Simulation summary

PBEsol gives B32 ZnLi a V/N of 14 Å3/atom. Experiment gives it a volume of 15.14 Å³/atom (diffraction).
BLYP predicts that Ba2Ti2S5O (space group I4/mmm) has a V/N of 22 Å3/atom.
PET-OMat-S (machine-learned potential) predicts that RuPtPd4Bi6 (space group R-3) has a V/N of 23 Å3/atom.
PET-MAD-S 1.6 (machine-learned potential) gives WMo2 (space group Fmmm) a V/N of 16 Å3/atom.